{"formula": "cubic Hf1 In1 Ir1 Ru1", "sg": "F-43m", "xc": "HSE", "near-Fermi-level density of states (DOS, window half-width ≈ 0.2 eV) [states/eV per atom]": 0.057}
{"formula": "monoclinic F14 Nb1 Sr2 Ta1", "sg": "Pm", "xc": "mBEEF", "calculated lowest direct bandgap [eV]": 5.436}
{"formula": "tetragonal Cu2 Hf2 Ta3 Zr1", "sg": "I4mm", "xc": "GGA-PBEsol", "remark": "doubtful: it relaxed to a cell whose proportions differ from the given one's by over 8%", "near-Fermi-level density of states (DOS, window half-width ≈ 0.4 eV) [states/eV per atom]": 0.984, "G_Hill [GPa]": 39.85, "E_VRH [GPa]": 109.9, "max. Γ phonon freq. (computed cell) [1/cm]": 211.5, "alloy formation enthalpy from the P4/mmm parent compounds HfZr₂Cu and HfTa₂Cu [meV/atom]": 35.62, "Poisson's ratio (Voigt–Reuss–Hill average)": 0.379}
{"formula": "In3AlAs4", "sg": "R3m", "case": "+1.6% uniaxial strain along [11-20]", "xc": "r²SCAN", "cell volume per atom [Å^3/atom]": 27.2}
{"formula": "Mg2Zn3SSe4", "sg": "R3m", "xc": "GGA-PBEsol", "lowest ω_opt(Γ) (< 0 if imaginary) [1/cm]": 34.01}
{"formula": "monoclinic S4 Se2 Te1 Zn7", "sg": "Cm", "xc": "r2SCAN+D3(BJ)-ATM", "formation energy from the elements [eV atom⁻¹]": -0.88}
{"formula": "Cs2TiF4Cl2", "sg": "C2/m", "case": "at 1 GPa", "xc": "GGA-PBEsol", "length of lattice vector a [Å]": 10.81, "b [Å]": 6.830, "c-axis lattice parameter [Å]": 6.828, "theoretical density [g/cm³]": 3.907, "nearest-neighbor distance averaged over all atoms [Å]": 2.278, "shortest Ti–neighbor distance in the first coordination shell [Å]": 1.857}
{"formula": "B2 RuAl", "sg": "Pm-3m", "case": "-1.2% uniaxial strain along [001]", "xc": "r²SCAN", "room-temperature resistivity [μΩ-cm]": 6.7, "expt.": "unstrained RuAl (Pm-3m): resistivity 14.3 μΩ cm (polycrystal, 300 K, van der Pauw)"}
{"formula": "rhombohedral Cd3 Se2 Te3 Zn2", "sg": "R3m", "case": "-1.5% (0001) biaxial strain", "xc": "r2SCAN+D3(BJ)", "energy relative to the unstrained structure [meV/atom]": 3.787, "average in-plane stress (tensile positive) [GPa]": -1.397}
{"formula": "tetragonal Ca2 H1 Sb1", "sg": "P4/nmm", "xc": "HSE", "remark": "doubtful: it includes the strain energy of another functional's geometry", "formation energy from the elements [eV atom⁻¹]": -0.97}
{"formula": "trigonal Hg2 Mg2 Se3 Te1", "sg": "P3m1", "case": "+1% (0001) biaxial strain", "xc": "r2SCAN+D4", "calculated lowest direct bandgap [eV]": 0.398}
{"formula": "orthorhombic Bi3 Hf4 Sb3 Sn2", "sg": "Fmm2", "xc": "BEEF-vdW", "cell volume per atom [Å^3/atom]": 25.6}
{"formula": "trigonal C4 Hf1 Sn2 Ti1", "sg": "P3m1", "case": "-3% (11-20) biaxial strain", "xc": "GGA-PBEsol", "lowest ω_opt(Γ) (< 0 if imaginary) [1/cm]": 50.21}
{"formula": "WC-type ruthenium monoboride", "case": "(11-20) biaxial strain, ε_∥ = +3.6%, ε_⊥ = 0", "xc": "LAK", "near-Fermi-level density of states (DOS, window half-width ≈ 0.2 eV) [states/eV per atom]": 0.302, "mean carrier speed at the Fermi energy [10⁵ m/s]": 6.229, "energy relative to the unstrained structure [meV/atom]": 58.25, "average in-plane stress (tensile positive) [GPa]": 23.14}
{"formula": "rhombohedral Au1 In1 S2", "sg": "R-3m", "xc": "GGA-PBEsol", "cell volume per atom [Å^3/atom]": 23.5}
{"formula": "orthorhombic Cl4 Ge1 Si1", "sg": "Pmn2₁", "xc": "r²SCAN", "calculated bandgap [eV]": 2.19}
{"formula": "tetragonal Rh1 Ru3 Sn8", "sg": "P422", "xc": "r²SCAN", "remark": "without LO-TO splitting", "top zone-centre optical mode [1/cm]": 231}
{"formula": "trigonal Ca1 F6 V1 Zn1", "sg": "P312", "case": "lattice fixed to that of SrVZnF₆", "xc": "ωB97X", "calculated bandgap [eV]": 7.69}
{"formula": "trigonal In3 Ir2", "sg": "P-3m1", "xc": "BEEF-vdW", "near-Fermi-level density of states (DOS, window half-width ≈ 0.2 eV) [states/eV per atom]": 0.635, "G_Hill [GPa]": 45.04, "E_VRH [GPa]": 120.3, "elastic modulus C11 [GPa]": 179.3, "elastic modulus C12 [GPa]": 96.46, "elastic modulus C13 [GPa]": 80.90}
{"formula": "trigonal Ir2 Pt1", "sg": "P-3m1", "xc": "DFT-LDA", "cell volume per atom [Å^3/atom]": 14.1}
{"formula": "tetragonal Cd1 O1 Sc2 Zr1", "sg": "P4/mmm", "case": "lattice fixed to that of MgSc₂ZrO", "xc": "r²SCAN", "nearest-neighbor distance averaged over all atoms [Å]": 2.414, "average Cd-site bond length (12 nearest neighbors) [Å]": 3.166}
{"formula": "tetragonal Ag4 B1 Ni2 Ti2", "sg": "I4/mmm", "xc": "r2SCAN+rVV10", "calculated bandgap [eV]": 0.00}
{"formula": "cubic Ba1 Lu2 S4", "sg": "Fd-3m", "xc": "GGA-PBEsol", "formation energy from the elements [eV atom⁻¹]": -2.02}
{"formula": "rhombohedral Cd4 S5 Te2 Zn3", "sg": "R3m", "xc": "Stillinger-Weber (force field)", "lowest ω_opt(Γ) (< 0 if imaginary) [1/cm]": 29.74}